MACE-MPA-0 (machine-learned potential) run on NiCuAl2 [P4/mmm] (remark: without LO-TO splitting) finished: highest phonon wavenumber at q = 0 (without LO–TO splitting) = 328 cm^-1
HSE03 run on GST124 [R3m] (remark: doubtful: the step to a band edge, which was taken from another method's bands, may not hold here) finished: calculated minimum direct band gap = 0.267 eV
GGA-PBE run on CdZnO2 [R-3m] finished: V/N = 11.9 Å3/atom
GGA-PBE run on AlB2-type yttrium diboride, +0.8% biaxial strain in the (0001) plane finished: cell parameter a = 3.319 Å, c lattice constant = 3.838 Å, calculated density = 5.014 g/cm³, nearest-neighbor distance averaged over all atoms = 2.181 Å, d_min(Y–first shell) = 2.712 Å, maximum first-shell bond length around yttrium = 2.712 Å [measured: unstrained YB2 (AlB2 type, P6/mmm): a = 3.3 Å, density 5.05 g/cm³ (calculated from the unit cell)]
r²SCAN run on manganese metagermanate [R3c], at 10 GPa (remark: not the ground state) finished: cell parameter a = 5.084 Å, c lattice constant = 12.70 Å, calculated density = 6.156 g/cm³, nearest-neighbor distance averaged over all atoms = 1.896 Å, d_min(Ge–first shell) = 1.858 Å, maximum first-shell bond length around germanium = 1.912 Å [measured: MnGeO3 (orthopyroxene, Pbca) at ambient pressure: density 4.777 g/cm³ (calculated from lattice constants, X-ray diffraction)]
GGA-PBEsol run on Sr2RuFeO6 [P4/mmm] finished: V/N = 11.6 Å3/atom
GGA-PBE run on WTeO6 [R-3], +2% biaxial strain in the (0001) plane finished: lowest optical phonon frequency at Γ (imaginary shown as negative) = 138.6 cm^-1, average electronic part of the relative permittivity = 5.996, mean long-wavelength refractive index = 2.449
GGA-PBE run on LiPt7 [Fm-3m] finished: ΔHf = -0.26 eV per atom
GGA-PBE run on HfTiS4 [I-4m2], +1% biaxial strain in the (100) plane finished: E_strain = 1.442 meV per atom, average in-plane stress (σxx + σyy)/2 (tensile > 0) = 1.000 GPa
GGA-PBE run on SnGeSi2O8 [Imm2], at 5 GPa finished: electron band mass = 0.32 m_0
HSE run on Ge2VSbTe5 [P3m1], -1.5% biaxial strain in the (0001) plane (remark: doubtful: the run may have ended in a false, metastable or unconverged electronic or spin state) finished: maximum local spin moment = 2.473 μ_B
HSE06+D3(BJ)-ATM run on ilmenite-type potassium metaantimonate, +2.25% shear strain between [0001] and [11-20] finished: calculated energy gap = 4.21 eV
PET-MAD-S 1.6 (machine-learned potential) run on Ba2MgCl4I2 [I4/mmm], at 1.5 GPa finished: V/N = 35.1 Å3/atom
GGA-PBEsol run on W2CGe [P63/mmc] finished: V/N = 13.2 Å3/atom
MACE-MPA-0 (machine-learned potential) run on SrZn2Sb2 [P-3m1], at 4 GPa finished: V/N = 25.8 Å3/atom [measured: SrZn2Sb2 (P-3m1) at ambient pressure: volume 27.06 Å³/atom (diffraction)]
HSE run on cubic lead hafnate [Pm-3m], started as Pmmm finished: calculated energy gap = 3.54 eV [measured: PbHfO3 (perovskite, Pbam): band gap 3.4 eV (optical measurement)]
GFN1-xTB (tight binding) run on zinc-blende copper(I) bromide (remark: without LO-TO splitting) finished: highest phonon wavenumber at q = 0 (without LO–TO splitting) = 169 cm^-1 [measured: highest zone-centre phonon 135 cm⁻¹ (77 K, inelastic neutron scattering)]
DFT-LDA run on Ba2ZrTiO6 [Fm-3m], -1.5% uniaxial strain along [110] finished: calculated density = 6.441 g/cm³, nearest-neighbor distance averaged over all atoms = 2.141 Å, d_min(O–first shell) = 1.951 Å, maximum first-shell bond length around oxygen = 2.087 Å, average lateral strain = 0.392 %
PBE+D3(BJ) run on chalcopyrite zinc tin phosphide [I-42d], +3% uniaxial strain along [001] finished: calculated minimum direct band gap = 0.742 eV [measured: unstrained ZnSnP2 (I-42d): band gap 1.66 eV (298 K, direct)]
GLLB-SC run on WMoO6 [P4mm], -0.8% uniaxial strain along [100] finished: calculated energy gap = 1.50 eV
GFN1-xTB (tight binding) run on TaW2MoSe8 [Pmm2], -2% biaxial strain in the (010) plane finished: mean density of states in a window of roughly ±0.4 eV centred on EF = 0.300 states/eV per atom, E_strain = 9.094 meV per atom, average in-plane stress (σxx + σyy)/2 (tensile > 0) = -3.886 GPa
GGA-PBE run on Zr6Os6FeGa16 [Fm-3m] finished: maximum local spin moment = 1.390 μ_B
MACE-MPA-0+D3(BJ) (machine-learned potential) run on PbHgSeTe [R3m] finished: ΔHf = -0.07 eV per atom
GGA-PBE run on Y3Mn4Si4 [Immm] finished: maximum local spin moment = 2.490 μ_B
PET-OMat-S (machine-learned potential) run on AgCuIn4 [I422] finished: V/N = 21.9 Å3/atom
MACE-MPA-0 (machine-learned potential) run on Rb2OsCl3Br3 [Fmm2] (remark: without LO-TO splitting) finished: highest phonon wavenumber at q = 0 (without LO–TO splitting) = 295 cm^-1
GGA-PBE run on K2Ag2SeTe [P4mm], +2.4% uniaxial strain along [001] finished: E_strain = 1.289 meV per atom, uniaxial stress σ (positive in tension) = 0.560 GPa
PET-MAD-S 1.6 (machine-learned potential) run on HfSi5N8 [Pm] finished: lowest optical phonon frequency at Γ (imaginary shown as negative) = 61.91 cm^-1
GGA-PBEsol run on Al2AsSb [Pmn21] finished: electron band mass = 0.35 m_0
r2SCAN+rVV10 run on wurtzite indium arsenide finished: calculated energy gap = 0.17 eV [measured: InAs (wurtzite, P63mc): band gap 0.44 eV (nanostructure, 300 K, polarized photocurrent spectroscopy)]
rSCAN run on PtCoSe2 [R-3m] (remark: doubtful: it includes the strain energy of another functional's geometry) finished: ΔHf = -0.11 eV per atom
GGA-PBE run on RuCo3Si8 [C2/m], at 4.5 GPa finished: V/N = 13.1 Å3/atom